First-principles data

Within GGA-PBEsol, monoclinic AgIn3Na2S6(010) surface (C2/m, monoclinic) (17.0 Å slab) is found to have a calculated min. direct gap of 1.216 eV.
Within HSE03, a sheet of ZrV2O6H2 (P-3m1) (2 layers) is found to have a calculated min. direct gap of 4.131 eV.
Within r²SCAN, orthorhombic AlAs3GaIn(010) surface (Imm2, orthorhombic) (10.3 Å slab) is found to have a calculated min. direct gap of 1.395 eV.
Within PBE0@PBE, a (001) film of SrS (about 12 Å thick, with Mg for the outermost Sr) is found to have a calculated min. direct gap of 3.458 eV.
Within rSCAN, the (110) surface of Ba2Te3 (I41md) (9.4 Å film) is found to have a calculated min. direct gap of 1.168 eV.
The (100) surface of Si2CGe (Pmn21) (9.7 Å film) was studied in LDA, where its calculated min. direct gap equals 0.494 eV.
trigonal ordered Cd0.25Zn0.75O(11-20) surface (P3m1, trigonal) (8.2 Å slab) was studied in HSE06@PBE, where its calculated min. direct gap equals 2.491 eV. As measured, Cd0.25Zn0.75O (alloy, P63mc) has a band gap of 2.46 eV (film, near-band-edge luminescence).
rhombohedral Al2O3(11-20) surface (R3m, rhombohedral) (6.1 Å slab) was studied in HSE06@PBE, where its calculated min. direct gap equals 5.666 eV. As measured, bulk Al2O3 (R-3c) has a band gap of 8.8 eV.
CuPt-ordered In0.5Al0.5P(11-20) surface (R3m, rhombohedral) (12.1 Å slab) was studied in rVV10, where its calculated min. direct gap equals 1.502 eV. Experimentally, In0.5Al0.5P (alloy, F-43m) has a smallest direct gap of 2.69 eV (film, 5 K).
Within HSE06@PBE, monoclinic ordered Mg0.5Zn0.5O (Cm, monoclinic) is found to have a calculated min. direct gap of 3.717 eV. When Mg0.5Zn0.5O (alloy, P63mc) is measured, the band gap is 4.5 eV (film).
Within HSE06@PBE, fergusonite NbO4Y(010) surface (C2/c, monoclinic) (5.5 Å slab) is found to have a calculated min. direct gap of 5.948 eV. In the lab, bulk NbO4Y (C2/c) shows an optical gap of 4.4 eV (luminescence excitation spectrum).
Within PBE+D4, hexagonal ordered KCd0.5Zn0.5Bi(11-20) surface (P-6m2, hexagonal) (9.6 Å slab) is found to have a calculated min. direct gap of 0.625 eV.
Within GGA-PBEsol, monoclinic ordered Hf0.5Ti0.5O2(001) surface (P2/c, monoclinic) (10.1 Å slab) is found to have a calculated min. direct gap of 2.184 eV.
Within HSE06@PBE, MgCd2Cl6 (P-31m) is found to have a calculated min. direct gap of 5.257 eV.
Within GGA-PBEsol, tetragonal N5Sc4Y(110) surface (I4/mmm, tetragonal) (4.6 Å slab) is found to have a calculated min. direct gap of 0.209 eV.
orthorhombic ordered Mg0.6Zn0.4O(010) surface (Immm, orthorhombic) (4.3 Å slab) was studied in GGA-PBE, where its calculated min. direct gap equals 2.270 eV.
Within PBEsol+D3(BJ), zinc blende InP(110) surface (F-43m, cubic) (8.4 Å slab) is found to have a calculated min. direct gap of 1.198 eV. As measured, bulk InP (cubic (-43m), F-43m) has a band gap of 1.35 eV.
The (11-20) surface of KYS2 (R-3m) (10.1 Å film) was studied in GGA-PBEsol, where its calculated min. direct gap equals 1.985 eV.
Within HSE06@PBE, a (100) film of SrCdGeTe4 (about 13 Å thick (on the ordered crystal's own axes)) is found to have a calculated min. direct gap of 1.113 eV.
The (010) surface of AlGa3N4 (Cm) (8.0 Å film) was studied in GGA-PBE, where its calculated min. direct gap equals 1.816 eV. In the lab, AlGa3N4 (alloy, P63mc) shows a band gap of 3.95 eV (film, 106 nm, 300 K, spectroscopic ellipsometry).
Within GGA-PBEsol, orthorhombic ordered Ta0.5Nb0.5N (Imm2, orthorhombic) is found to have a calculated min. direct gap of 0.635 eV.
Within HSE, orthorhombic Mg2O4Sn(100) surface (Pbam, orthorhombic) (5.2 Å slab) is found to have a calculated min. direct gap of 3.631 eV.
The (010) surface of LiC (Immm) (16.9 Å film) was studied in PBE+D3(BJ), where its calculated min. direct gap equals 2.764 eV.
trigonal LaO3Y(11-20) surface (P3m1, trigonal) (5.7 Å slab) was studied in optB88-vdW, where its calculated min. direct gap equals 2.661 eV.